Calculated properties

We ran DFT (PBEsol) on CdHg3ZnTe5 (100) (#44) (film thickness 4.5 Å) and found that its γ_surf is 0.18 J/m2.
We ran HSE06 hybrid DFT on In2AlBSb4 (010) (#8) (film thickness 10.7 Å) and found that its ionization energy is 4.89 eV.
When LiMgCl2Br (#11) is calculated with SG4 (remark: doubtful), the hole effective mass (harmonic mean over directions) is 1.386 m_0.
We ran MACE-MPA-0 (machine-learned potential) on VW8 (100) (#139) (film thickness 14.1 Å) and found that its γ_surf is 4.17 J/m2.
We ran PBEsol+SOC on Ca substituting for Mg in MgCe2Cu2 (P4/mbm) (1 in 6) and found that its largest on-site spin moment is 0.130 μ_B and its largest orbital moment magnitude on any atom is 0.092 μ_B.
We ran DD-r2SCANH on C_N (site 2 of 4) in In2GaAl3N6 (#146) (sublattice concentration 1/24) and found that its calculated highest occupied to lowest unoccupied eigenvalue gap is 1.657 eV, its net μ_spin per cell is 1 μ_B and its largest on-site spin moment is 0.425 μ_B.
We ran r2SCAN meta-GGA on Rb2OsF6 (#225) (remark: doubtful: the run may have ended in a false, metastable or unconverged electronic or spin state) and found that its density of states within about 0.4 eV of the Fermi energy is 0.465 states/eV per atom.
When an atomically thin sheet of AlGeTe3 (#36) (layer number N = 1) is calculated with rev-vdW-DF2, the density of states within about 0.2 eV of the Fermi energy is 0.411 states/eV per atom.
We ran HSE06 hybrid DFT on Y2Ge3N4O3 (100) (#113) (film thickness 3.9 Å) and found that its ionization energy is 5.26 eV.
We ran r2SCAN meta-GGA on La2Zn2SiGe (#12) and found that its average volume per atom is 22.8 Å3/atom.
When Zr2TiAu (#123) is calculated with PET-OMAD-S (machine-learned potential), the wavenumber of the lowest-lying optical phonon at the Brillouin zone centre (negative if imaginary) is 86.62 cm-1.
We ran r2SCAN meta-GGA on Ba2CoGe2O7 (#113) and found that its lattice parameter along the a axis is 8.386 Å and its unit-cell edge length c is 5.563 Å. Experimentally, it has a = 8.41, c = 5.537 Å (tetragonal, isostructural to Ba2CuGe2O7, single crystal, 10 K, neutron diffraction).
We ran SevenNet-0 (machine-learned potential) on Hf4InSn (P4/mcc) and found that its wavenumber of the lowest-lying optical phonon at the Brillouin zone centre (negative if imaginary) is -29.64 cm-1.
We ran r2SCAN meta-GGA on Sc_Zr in ZrGaAl2 (#123) (sublattice concentration 1/8) and found that its energy of substitution is -0.10 eV.
We ran HSE06 hybrid DFT on a neutral Y vacancy (6-fold site) in Y8BTe4S3 (R-3m) (32-atom cell) and found that its density of states within about 0.4 eV of the Fermi energy is 0.266 states/eV per atom.
When ScTe4 (100) (#124) (film thickness 12.6 Å) is calculated with HSE06 hybrid DFT (remark: doubtful: it includes the strain energy of another functional's geometry), the γ_surf is 0.10 J/m2.